{"compound": "NaLiZnS2", "space_group": "P3m1, No. 156", "method": "HSE12", "me* [m₀]": 0.23}
{"compound": "CsRbO2", "space_group": "C2/c", "method": "DFT-r2SCAN", "me* [m₀]": 1.07}
{"compound": "Sr2InBi5", "space_group": "Cmmm, No. 65", "method": "rVV10", "lowest ω_opt(Γ) (< 0 if imaginary) [cm-1]": 23.63}
{"compound": "ScFe3B2", "space_group": "P6/mmm", "method": "PET-OMat-S (machine-learned potential)", "formation enthalpy [eV atom⁻¹]": -0.4}
{"compound": "NiMoSb2", "space_group": "P6_3/mmc, No. 194", "method": "DFT-PBEsol", "formation enthalpy [eV atom⁻¹]": 0.0}
{"compound": "C16F8I2", "space_group": "P2_1/c, No. 14", "system": "at p = 6 GPa", "method": "r²SCAN+D3(BJ)", "remark": "doubtful", "me* [m₀]": 2.00}
{"compound": "Ba3Ag3AlCd2Ge6", "space_group": "F222, No. 22", "method": "SCAN+rVV10", "near-Fermi-level density of states (DOS, window half-width ≈ 0.4 eV) [states/eV per atom]": 0.261}
{"compound": "Cs2AuRhF6", "space_group": "Fm-3m, No. 225", "system": "keeping the Cs2AgRhF6 lattice", "method": "DD-r²SCANH", "theoretical VBM–CBM gap [eV]": 3.9}
{"compound": "TiMnPt2", "space_group": "P4/mmm", "method": "DFT-PBEsol", "lowest ω_opt(Γ) (< 0 if imaginary) [cm-1]": 93.21}
{"compound": "BeCdZnSe3", "space_group": "Imm2", "method": "HLE17", "me* [m₀]": 0.19}
{"compound": "Ti3Co5", "space_group": "Cmmm, No. 65", "system": "-0.5% [001] uniaxial strain", "method": "DFT-PBEsol", "magnetic moment [μB/atom]": 0.1}
{"compound": "Nb3CAs", "space_group": "Cmcm, No. 63", "method": "N12", "volume per atom [Å3/atom]": 14}
{"compound": "Hf2Ru3N5", "space_group": "I4/mmm", "method": "DFT-r2SCAN", "near-Fermi-level density of states (DOS, window half-width ≈ 0.2 eV) [states/eV per atom]": 0.407, "spin polarization around the Fermi energy [%]": -41.41}
{"compound": "PdO2F2", "space_group": "P-1, No. 2", "method": "r²SCAN+D3(BJ)", "me* [m₀]": 2.12}
{"compound": "CsIBr6", "space_group": "R-3, No. 148", "method": "DFT-r2SCAN", "formation enthalpy [eV atom⁻¹]": -0.7}
{"compound": "In2CN2O2", "space_group": "P6_3/mmc, No. 194", "method": "DFT-PBEsol", "B0 [GPa]": 141}
{"compound": "C20H8O2", "space_group": "P2_1/c, No. 14", "method": "r²SCAN+D3(BJ)-ATM", "remark": "doubtful", "me* [m₀]": 3.86}
{"compound": "Sc4P3S", "space_group": "Cmmm, No. 65", "system": "+1.6% biaxial strain parallel to (100)", "method": "r²SCAN+D3(BJ)-ATM", "near-Fermi-level density of states (DOS, window half-width ≈ 0.2 eV) [states/eV per atom]": 0.216, "strain energy per atom [meV atom⁻¹]": 6.446, "average in-plane stress (tensile positive) [GPa]": 3.443}
{"compound": "Sn7SSe5Te", "space_group": "R3m, No. 160", "system": "keeping the Ge7SSe5Te lattice", "method": "DFT-r2SCAN", "nearest-neighbor distance averaged over all atoms [Å]": 2.868, "mean first-shell distance at the Sn site [Å]": 2.876}
{"compound": "BaSr2Zn3O6", "space_group": "C2, No. 5", "method": "r²SCAN+rVV10", "me* [m₀]": 0.38}
{"compound": "PdPt4Ni3", "space_group": "I4/mmm, No. 139", "method": "MACE-MPA-0 (machine-learned potential)", "formation enthalpy [eV atom⁻¹]": -0.1}
{"compound": "MgHg2S3", "space_group": "Cc, No. 9", "method": "DFT-PBEsol", "theoretical minimum vertical band gap [eV]": 0.615}
{"compound": "CO2", "space_group": "P42/mnm", "system": "at 1 GPa", "method": "SevenNet-l3i5+D3(BJ) (machine-learned potential)", "volume per atom [Å3/atom]": 13, "experiment": "CO2 (Pa-3) at ambient pressure: volume 14.82 Å³/atom (150 K, diffraction)"}
{"compound": "MoCu3Co2", "space_group": "P-6m2, No. 187", "method": "LAK", "remark": "doubtful: it includes the strain energy of another functional's geometry", "formation enthalpy [eV atom⁻¹]": 0.3}